Computed values

With PET-OMat-S (machine-learned potential), we obtain for AuCuIn2Sn6 [C2] a K_0 of 48 GPa.

With GGA-PBEsol, we obtain for NaCl-type SnSe a K_0 of 56 GPa. As measured, SnSe (alpha-SnSe, GeS type, orthorhombic Pnma) has a bulk modulus of 31.1 GPa (synchrotron powder XRD in DAC).

With GGA-PBEsol, we obtain for HfGeO4 [Cmmm, #65] a K_0 of 228 GPa. In experiments on HfGeO4 (I41/a), the bulk modulus is 242 GPa (high-pressure angle-dispersive powder X-ray diffraction).

Calculations on MoO3 [Pm-3m, #221] with PET-MAD-S 1.6 (machine-learned potential) yield a K_0 of 211 GPa.

With PET-OMat-S (machine-learned potential), we obtain for Fe4PtNi3 [C2/m] a K_0 of 172 GPa.

Calculations on rock salt ZrN with rVV10 yield a K_0 of 242 GPa. When ZrN (Fm-3m) is measured, the bulk modulus is 249 GPa (cubic rocksalt).

With SevenNet-l3i5 (machine-learned potential), we obtain for CuCo2Ni [I4/mmm, #139] a K_0 of 240 GPa.

With GFN1-xTB (tight binding), we obtain for NbMo3S4Se4 [P3m1, #156] a K_0 of 51 GPa.

With SevenNet-0 (machine-learned potential), we obtain for Al [Fm-3m] a K_0 of 81 GPa. Measurements on Al (Fm-3m) find a bulk modulus of 70 GPa (approximate).

Calculations on YLuPBi [R3m, #160] with MACE-MPA-0 (machine-learned potential) yield a K_0 of 67 GPa.

Calculations on GaB2As2Sb [P3m1, #156] with r2SCAN meta-GGA yield a K_0 of 97 GPa.

With PET-OMat-S (machine-learned potential), we obtain for Ba2LaCo3O7 [Pmmm, #47] a K_0 of 106 GPa.

With PET-OMAD-S (machine-learned potential), we obtain for NbV4Mo [F-43m, #216] a K_0 of 188 GPa.

With MACE-MPA-0 (machine-learned potential), we obtain for RuCoAl2 [P4/mmm, #123] a K_0 of 194 GPa.

Calculations on Rh5PtB6 [R32] with MACE-MPA-0 (machine-learned potential) yield a K_0 of 285 GPa.

Calculations on Hf3Si3N8 [C2, #5] with MACE-MPA-0+D3(BJ) (machine-learned potential) yield a K_0 of 175 GPa.